DFT results

YInN2 (P-4m2) was studied in PET-OMat-S+D3(BJ) (machine-learned potential), where its bulk modulus B equals 115 GPa.

Within LDA, cubic lithium iodide is found to have a bulk modulus B of 26 GPa. Experimentally, it has a bulk modulus of 17.26 GPa (NaCl structure, ultrasonic).

Within PBEsol, B19 MoIr (Pmma, orthorhombic) is found to have a bulk modulus B of 342 GPa.

Within LDA, Li4Zn4PN3 (P-43m, cubic) is found to have a bulk modulus B of 115 GPa.

Within PBEsol, NbWMo2 (Fm-3m) is found to have a bulk modulus B of 269 GPa.

antifluorite dirubidium sulfide (uniaxial strain ε = +1.5% along [001]) was studied in PBEsol, where its bulk modulus B equals 18 GPa.

rock-salt barium monoselenide was studied in PBE, where its bulk modulus B equals 36 GPa. When it is measured, the bulk modulus is 43.4 GPa.

Within PBEsol, half-Heusler LiAlGe is found to have a bulk modulus B of 60 GPa.

Within PBEsol, oldhamite (calcium monosulfide) (external pressure of 3 GPa) is found to have a bulk modulus B of 74 GPa. In experiments on CaS (Fm-3m), the bulk modulus is 64 GPa (high-pressure equation of state).

Within LDA, fcc elemental lithium is found to have a bulk modulus B of 16 GPa. Experiment gives Li (phase not stated) a bulk modulus of 11.6 GPa (measurement temperature between 1 and 300 K).

Within r²SCAN, α-MoB2 (P6/mmm) is found to have a bulk modulus B of 313 GPa. In the lab, it shows a bulk modulus of 317 GPa (powder, synchrotron XRD in a diamond anvil cell to 32.1 GPa).

CsCl-type ScRu was studied in PET-OMAD-S (machine-learned potential), where its bulk modulus B equals 141 GPa.

tungsten monophosphide (I41md, tetragonal) was studied in PET-OMAD-S (machine-learned potential), where its bulk modulus B equals 247 GPa.

Within PBE, magnesium mercury telluride (MgHg2Te3) (I-4m2, tetragonal) is found to have a bulk modulus B of 34 GPa.

Within PBEsol, fluorite-type PtSn2 is found to have a bulk modulus B of 108 GPa.

sodium acid fluoride (I4/mcm, tetragonal) was studied in PBEsol, where its bulk modulus B equals 39 GPa.

Within PBEsol, cadmium metaphosphate (P-31m, trigonal) is found to have a bulk modulus B of 180 GPa.

Within PET-OMAD-S (machine-learned potential), InBPSb (P3m1) is found to have a bulk modulus B of 74 GPa.

Within PBEsol, scandium monobismuthide (Fm-3m, cubic) (in the unit cell of ScSb) is found to have a bulk modulus B of 86 GPa.

α-nickel sulphide was studied in PET-OMat-S (machine-learned potential), where its bulk modulus B equals 129 GPa. Experiment gives NiS (P63/mmc) a bulk modulus of 156 GPa (NiAs type, isothermal, powder XRD).

Within PBEsol, beta-dimagnesium silicide is found to have a bulk modulus B of 57 GPa. Measurements on it find a bulk modulus of 55 GPa.

Within PBEsol, K4Mg4SbP3 (I4mm, tetragonal) is found to have a bulk modulus B of 28 GPa.

Within PBEsol, CdAu3 intermetallic (Pm-3m, cubic) is found to have a bulk modulus B of 148 GPa.

Within r²SCAN, Ti2TaAl5 intermetallic (P4/mmm, tetragonal) is found to have a bulk modulus B of 127 GPa.

Ga3P2N (P3m1, trigonal) was studied in PBEsol, where its bulk modulus B equals 99 GPa.

rutile tin(IV) oxide (external pressure of 4 GPa) was studied in PBEsol, where its bulk modulus B equals 211 GPa. In experiments on SnO2 (P42/mnm) at ambient pressure, the bulk modulus is 212.3 GPa (single crystal, 298 K, ultrasonic pulse superposition).

tetragonal thallium indium telluride (I4/mcm, tetragonal) was studied in PBEsol, where its bulk modulus B equals 27 GPa. As measured, it has a bulk modulus of 19.4 GPa (tetragonal TlSe-type (B37), powder, high-pressure synchrotron XRD).

AlB2-type zirconium boride was studied in PET-OMAD-S (machine-learned potential), where its bulk modulus B equals 221 GPa. In experiments on it, the bulk modulus is 218 GPa.

Ge5Sn (I-4m2) was studied in PET-OMAD-S (machine-learned potential), where its bulk modulus B equals 58 GPa.

Within PET-OMAD-S (machine-learned potential), ordered Ga0.75Al0.25P (P-4m2, tetragonal) is found to have a bulk modulus B of 79 GPa.

BAlP2 (R3m, rhombohedral) was studied in PBEsol, where its bulk modulus B equals 108 GPa.

ordered Hf0.75Zr0.25N (P-6m2, hexagonal) was studied in PBEsol, where its bulk modulus B equals 276 GPa.